{"compound": "GaBAs2", "space_group": "R3m", "system": "(0001) biaxial strain, ε_∥ = -2.25%, ε_⊥ = 0", "method": "r²SCAN", "calculated electronic band gap [eV]": 0.39}
{"compound": "half-Heusler ZrNiSn", "space_group": "F-43m", "method": "PW91", "calculated electronic band gap [eV]": 0.56, "lab value": "band gap = 0.46 eV (activation of high-temperature resistivity)"}
{"compound": "rock-salt MgS", "space_group": "Fm-3m", "system": "+2% biaxial strain in the (001) plane", "method": "GW (G0W0@PBE)", "calculated electronic band gap [eV]": 4.06}
{"compound": "BeZn3S4", "space_group": "P-43m", "method": "GGA-PBE", "calculated electronic band gap [eV]": 2.69}
{"compound": "Na4ClF3", "space_group": "Pm-3m", "method": "GGA-PBE", "calculated electronic band gap [eV]": 5.45}
{"compound": "Cu2SiO3", "space_group": "Cmc2_1", "method": "HSE", "calculated electronic band gap [eV]": 2.96}
{"compound": "B1 CaS", "system": "+2.4% axial strain in the [001] direction", "method": "GGA-PBE", "calculated electronic band gap [eV]": 2.44, "lab value": "unstrained CaS (Fm-3m): band gap = 4.41 eV"}
{"compound": "trigonal Mg3Sb2", "method": "HSE06@PBE", "calculated electronic band gap [eV]": 0.56, "lab value": "band gap = 0.82 eV (hexagonal)"}
{"compound": "Li4HCl3", "space_group": "Pm-3m", "method": "HSE06@PBE", "calculated electronic band gap [eV]": 5.97}
{"compound": "LuRu2Sn", "space_group": "Fm-3m", "method": "DFT-LDA", "calculated electronic band gap [eV]": 0.00}
{"compound": "w-BN", "space_group": "P63mc", "system": "-1.6% biaxial strain in the (11-20) plane", "method": "HSE06@PBE", "calculated electronic band gap [eV]": 6.49, "lab value": "unstrained BN (hexagonal, P63/mmc): band gap = 5.97 eV (single crystal)"}
{"compound": "rock-salt NaCl", "space_group": "Fm-3m", "method": "WC", "calculated electronic band gap [eV]": 5.06, "lab value": "band gap = 8.7 eV (single crystal, direct)"}
{"compound": "BeTe", "space_group": "F-43m", "method": "GW (G0W0@PBE)", "calculated electronic band gap [eV]": 2.83, "lab value": "band gap = 2.8 eV (indirect)"}
{"compound": "cubic ZnS", "system": "6 GPa", "method": "GLLB-SC", "calculated electronic band gap [eV]": 4.14, "lab value": "ZnS (zinc blende, F-43m) at ambient pressure: band gap = 3.68 eV (direct, bulk)"}
{"compound": "hexagonal Li3P", "method": "HSEsol", "calculated electronic band gap [eV]": 1.25}
{"compound": "AlBN2", "space_group": "Cm", "method": "GGA-PBE", "calculated electronic band gap [eV]": 4.24}